Simulation summary

crystal  space group  system  method  result  experimental value
Ag4AsCl  R-3m, rhombohedral  -  GGA-PBEsol  E_form 0.1 eV per atom  -
Fe3Ni4 intermetallic  C2/m, monoclinic  -1% isotropic strain within the (100) plane  PET-OMat-S (machine-learned potential)  energy difference ΔE with respect to the unstrained lattice 1.884 meV per atom; mean biaxial stress (tension positive) -2.759 GPa  -
zinc-blende aluminium arsenide  -  -  HSE  theoretical electronic band gap 2.2 eV  band gap 2.2 eV (298 K)
AlBN2  P-4m2  -1% biaxial strain in the (100) plane  GW (G₀W₀@PBE)  theoretical electronic band gap 4.4 eV  -
NiAs-type SnCu  P63/mmc  +1.5% uniaxial strain along [0001]  GGA-PBEsol  average volume per atom 18 Å3/atom  unstrained SnCu (P63/mmc): volume 19.33 Å³/atom (diffraction)
Sr2TiTaO6 (strontium titanium tantalum oxide)  P4/mmm, tetragonal  under +2.25% shear between [110] and [001]  PET-OMat-S (machine-learned potential)  energy difference ΔE with respect to the unstrained lattice 1.585 meV per atom; τ_shear 1.730 GPa  -
In5PAs4  Cm, monoclinic  -4.5% biaxial strain in (001), no Poisson relaxation  LAK  theoretical min. direct gap 1.140 eV  -
Bi4O4TeSe  Cmmm  +1% uniaxial strain along [010]  r²SCAN  average volume per atom 20 Å3/atom  -